First-principles data

According to MACE-MPA-0 (machine-learned potential), LiCu4BiO4 [C2] (-1% biaxial strain in the (001) plane) has a volume of 14.0 Å^3/atom. According to PET-OMat-S (machine-learned potential), MoWO₅ [I4mm, tetragonal] has a volume of 18.7 Å^3/atom. At the PBE level, Pb₂ZrHfO₆ [R3m, rhombohedral] shows a volume of 14.8 Å^3/atom. According to PBEsol, CuInSiO₄ [I2₁2₁2₁, orthorhombic] (under 3 GPa pressure) (remark: doubtful: it relaxed to a cell whose proportions differ from the given one's by over 8%) has a volume of 11.3 Å^3/atom. At the LDA level, Al2PAs [P3m1] shows a volume of 21.2 Å^3/atom. At the PBE level, CoSi3P3 [P21] shows a volume of 15.5 Å^3/atom. At the SevenNet-l3i5+D3(BJ) (machine-learned potential) level, W₂Mo₂S₇Se [P3m1, trigonal] (-2% equibiaxial strain in (0001)) shows a volume of 17.2 Å^3/atom. According to r2SCAN, InBr [Cmcm] (at 3 GPa) has a volume of 28.9 Å^3/atom. When InBr (Cmcm) at ambient pressure is measured, the volume is 32.67 Å³/atom (diffraction). According to PBE, wurtzite CdSe (uniaxially strained by -1% along [0001]) has a volume of 29.8 Å^3/atom. In the lab, unstrained CdSe (P63mc) shows a volume of 28.05 Å³/atom (diffraction). According to MACE-MPA-0 (machine-learned potential), SnGe3Si2N8 [Pm] has a volume of 12.6 Å^3/atom. According to PBE, FePtNi6 [Pmm2] (-1.5% biaxial strain in the (001) plane) has a volume of 11.5 Å^3/atom. At the PBEsol level, Sr₂RuSnO₆ [I4/m, tetragonal] (-1.6% equibiaxial strain in (001)) shows a volume of 12.4 Å^3/atom. According to PBEsol, HfSnSi2O8 [Pm] (+2% biaxial strain in the (001) plane) has a volume of 10.2 Å^3/atom. At the EAM (force field) level, Co₂CuAl [P-6m2, hexagonal] shows a volume of 12.4 Å^3/atom. At the PBE level, Sc₃GaC [Pm-3m, cubic] shows a volume of 17.9 Å^3/atom. According to PBE+D3, Cs₂BiSbO₄ [P1, triclinic] has a volume of 25.3 Å^3/atom. At the PET-OMat-S (machine-learned potential) level, cubic GaN shows a volume of 11.8 Å^3/atom. In experiments on GaN (P63mc), the volume is 11.52 Å³/atom (diffraction). At the PBE level, hexagonal close-packed Lu shows a volume of 29.2 Å^3/atom. Experimentally, Lu (P63/mmc) has a volume of 29.69 Å³/atom (diffraction). According to rev-vdW-DF2, B₂NSb [P-6m2, hexagonal] has a volume of 18.0 Å^3/atom. At the PBEsol level, HgCd3S4 [Pm] (at 4.5 GPa) shows a volume of 23.5 Å^3/atom. At the PBE level, Cr₄HfVC₄ [C2/m, monoclinic] shows a volume of 10.4 Å^3/atom. At the PET-OMAD-S+D3(BJ) (machine-learned potential) level, ZnGeN₂ [R3m, rhombohedral] (under 12 GPa pressure) shows a volume of 10.6 Å^3/atom. As measured, ZnGeN2 (Pna21) at ambient pressure has a volume of 11.40 Å³/atom (diffraction). At the r2SCAN level, YSc₅N₆ [Pmmm, orthorhombic] (-1.6% equibiaxial strain in (001)) shows a volume of 11.7 Å^3/atom. At the PBEsol level, HfTa₃Si₄ [Pmmm, orthorhombic] (under 10 GPa pressure) shows a volume of 15.0 Å^3/atom.